{"compound": "ordered Cd0.25Hg0.5Zn0.25Te0.25S0.75", "space_group": "Cm", "method": "DFT-HSE06", "volume per atom [Å3/atom]": 26.4}
{"compound": "TiNbC2", "space_group": "R3m", "method": "SevenNet-0 (machine-learned potential)", "volume per atom [Å3/atom]": 11.0}
{"compound": "BGeTa2", "space_group": "P6_3/mmc", "method": "DFT-HSE06", "volume per atom [Å3/atom]": 14.6}
{"compound": "H4InNa", "space_group": "Cmcm", "method": "DFT-r2SCAN", "volume per atom [Å3/atom]": 14.9}
{"compound": "AsAuO2", "space_group": "P2_1/m", "system": "(001) plane strained biaxially by -0.8%", "method": "DFT-r2SCAN", "volume per atom [Å3/atom]": 15.6}
{"compound": "skippenite (Bi2Se2Te)", "method": "GFN1-xTB (tight binding)", "volume per atom [Å3/atom]": 27.3, "lab value": "volume 29.43 Å³/atom (diffraction)"}
{"compound": "ordered AlAs0.8Sb0.2", "space_group": "R3m", "method": "DFT (LDA)", "volume per atom [Å3/atom]": 23.5}
{"compound": "Ba2MgAgAu4Zn4", "space_group": "C2/m", "method": "r2SCAN+rVV10", "volume per atom [Å3/atom]": 21.9}
{"compound": "MgAl2O4 spinel", "space_group": "Fd-3m", "system": "-1.5% uniaxial strain along [111]", "method": "DFT-r2SCAN", "volume per atom [Å3/atom]": 9.3, "lab value": "unstrained MgAl2O4 (Fd-3m): volume 9.42 Å³/atom (diffraction)"}
{"compound": "lead(IV) sulfide", "space_group": "Fd-3m", "method": "optPBE-vdW", "volume per atom [Å3/atom]": 27.3}
{"compound": "SrCd2H6", "space_group": "P-31m", "method": "DFT-r2SCAN", "volume per atom [Å3/atom]": 14.2}
{"compound": "Ag2AlBaS4", "space_group": "I222", "method": "PET-OMAD-S (machine-learned potential)", "volume per atom [Å3/atom]": 22.1}
{"compound": "Au2ReTi3", "space_group": "P4/mmm", "method": "PET-OMat-S (machine-learned potential)", "volume per atom [Å3/atom]": 16.6}
{"compound": "CuGa3Mg2", "space_group": "Pmm2", "method": "HSE12+SOC", "volume per atom [Å3/atom]": 17.5}
{"compound": "wurtzite aluminum antimonide", "space_group": "P6_3mc", "system": "(0001) plane strained biaxially by -2.25%", "method": "DFT-PBEsol", "volume per atom [Å3/atom]": 28.3, "lab value": "unstrained AlSb (F-43m): volume 28.86 Å³/atom (diffraction)"}
{"compound": "ordered PbSnS1.5Te0.5", "space_group": "Pmmm", "method": "r2SCAN+rVV10", "volume per atom [Å3/atom]": 27.1}
{"compound": "Li2N2Ti", "space_group": "P-3m1", "method": "DFT (LDA)", "volume per atom [Å3/atom]": 8.5}
{"compound": "ZnSc2SnN4", "space_group": "I-4", "method": "mBEEF", "volume per atom [Å3/atom]": 14.2}
{"compound": "Ru", "space_group": "Cmcm", "method": "HSEsol+SOC", "volume per atom [Å3/atom]": 13.0, "lab value": "Ru (P63/mmc): volume 13.57 Å³/atom (diffraction)"}
{"compound": "Br5Fr2P", "space_group": "I4mm", "method": "BEEF-vdW", "volume per atom [Å3/atom]": 44.7}
{"compound": "BaCdGaPt2", "space_group": "I-4m2", "method": "AM05", "volume per atom [Å3/atom]": 22.0}
{"compound": "B19 AuTi", "system": "(001) plane strained biaxially by +0.5%", "method": "PET-OMat-S (machine-learned potential)", "volume per atom [Å3/atom]": 17.2, "lab value": "unstrained AuTi (Pm-3m): volume 17.23 Å³/atom (diffraction)"}
{"compound": "NaAgTe", "space_group": "P4/nmm", "method": "TPSSh", "volume per atom [Å3/atom]": 25.6}
{"compound": "strontium zinc oxide", "space_group": "P3_121", "method": "DFT-PBEsol", "volume per atom [Å3/atom]": 15.0, "lab value": "SrZnO2 (Pnma): volume 13.90 Å³/atom (diffraction)"}